{"compound": "Fe5Ni3Pt2", "space_group": "#123", "system": "+0.5% biaxial strain in the (001) plane", "method": "WC", "density of states within about 0.2 eV of the Fermi level [states/eV per atom]": 0.733, "spin polarisation near the Fermi level [%]": -47.79, "largest spin moment on one atom [μB]": 2.748}
{"compound": "CuPt-ordered InAs0.5Sb0.5", "method": "optB88-vdW", "volume [Å³ per atom]": 34}
{"compound": "As2Ge2Te5", "space_group": "#164", "system": "+1.6% biaxial strain in the (0001) plane", "method": "GW (G₀W₀@PBEsol)", "remark": "doubtful: the step to a band edge, which was taken from another method's bands, may not hold here", "calculated smallest direct gap [eV]": 0.413}
{"compound": "B2N3Sc", "space_group": "#8", "method": "GGA-PBE", "mean distance from the Sc site to its first shell of neighbours [Å]": 2.094}
{"compound": "InSnSr", "space_group": "#62", "method": "GGA-PBEsol", "lattice constant a [Å]": 7.781, "lattice constant b [Å]": 4.779, "lattice constant c [Å]": 9.498, "density [g/cm³]": 6.040, "mean distance to the nearest neighbour [Å]": 3.115}
{"compound": "Ge3Ir6Si3Zr", "space_group": "#187", "method": "PW91", "remark": "doubtful: it includes the strain energy of another functional's geometry", "formation energy [eV per atom]": -0.3}
{"compound": "O8SnZr3", "space_group": "#121", "method": "GGA-PBE", "volume [Å³ per atom]": 12}
{"compound": "B2 NiAl", "space_group": "Pm-3m", "system": "-2% uniaxial strain along [111]", "method": "EAM (force field)", "lowest optical phonon at the zone centre (negative if imaginary) [cm⁻¹]": 319.5}
{"compound": "NiSi", "space_group": "#194", "system": "started as NiAs type", "method": "GGA-PBE", "formation energy [eV per atom]": -0.4, "lab value": "NiSi (Pnma): formation enthalpy = -86.3 kJ/mol"}
{"compound": "Co2GaMn", "space_group": "#225", "system": "on the lattice of MnCo2Sb", "method": "GGA-PBEsol", "elastic constant C12 [GPa]": 70.39, "elastic constant C44 [GPa]": 92.08, "largest spin moment on one atom [μB]": 2.977, "Poisson's ratio (Hill average)": 0.236, "longitudinal speed of sound in a polycrystal [km/s]": 4.615, "transverse speed of sound in a polycrystal [km/s]": 2.713, "lab value": "unstrained Co2GaMn (L21, Fm-3m): ordered moment = 3 μB (for Mn)"}
{"compound": "Si4TaV", "space_group": "#180", "method": "r2SCAN meta-GGA", "volume [Å³ per atom]": 14}
{"compound": "anhydrite (CaSO4)", "space_group": "Cmcm", "system": "+1.6% uniaxial strain along [100], other dimensions held", "method": "HSE06@PBE", "calculated smallest direct gap [eV]": 8.537}
{"compound": "Sc2In3AlN6", "space_group": "Cm", "system": "-3.6% biaxial strain in the (001) plane, other dimensions held", "method": "GGA-PBE", "hole mass (harmonic mean over directions) [m_e]": 0.486, "energy relative to the unstrained cell [meV/atom]": 46.91, "mean in-plane stress, positive in tension [GPa]": -19.25}
{"compound": "CrHf4N6Nb", "space_group": "#164", "system": "-1.2% uniaxial strain along [0001]", "method": "PET-OMat-S (machine-learned potential)", "energy relative to the unstrained cell [meV/atom]": 1.118, "uniaxial stress, positive in tension [GPa]": -2.733}
{"compound": "Al2HfO6Sr", "space_group": "#123", "method": "HSE06 hybrid DFT", "calculated smallest direct gap [eV]": 4.329}
{"compound": "WTe2", "system": "sheet", "method": "PBE0@PBE", "electron affinity [eV]": 2.8}
{"compound": "high-temperature clinoenstatite (MgSiO3)", "space_group": "C2/c", "system": "+1% uniaxial strain along [010]", "method": "PET-OMAD-S (machine-learned potential)", "volume [Å³ per atom]": 11, "lab value": "unstrained MgSiO3 (Pbca): volume = 10.39 Å³/atom (diffraction)"}
{"compound": "CoCu", "space_group": "#194", "system": "+0.5% biaxial strain in the (0001) plane", "method": "revTPSS", "density of states within about 0.2 eV of the Fermi level [states/eV per atom]": 0.730, "mean Fermi velocity [10⁵ m/s]": 4.032, "spin polarisation near the Fermi level [%]": -56.19, "largest spin moment on one atom [μB]": 1.609}
{"compound": "ordered CGe0.5Si0.5", "space_group": "#12", "system": "at 1.5 GPa", "method": "GGA-PBE", "volume [Å³ per atom]": 11}
{"compound": "O6TiZr2", "space_group": "#71", "method": "HSE06 hybrid DFT", "calculated smallest direct gap [eV]": 3.329}
{"compound": "Bi2In2Ni3", "space_group": "#12", "method": "DFT-LDA", "density of states within about 0.2 eV of the Fermi level [states/eV per atom]": 0.522}
{"compound": "Cd5HgSe6", "space_group": "#8", "method": "SevenNet-l3i5+D3(BJ) (machine-learned potential)", "volume [Å³ per atom]": 29}
{"compound": "Ge2Sc2Te5", "space_group": "#164", "method": "HSE03", "calculated smallest direct gap [eV]": 0.960}
{"compound": "AgGaO4Zn2", "space_group": "#10", "system": "at 4 GPa", "method": "HSE06@PBE", "calculated band gap [eV]": 2.1}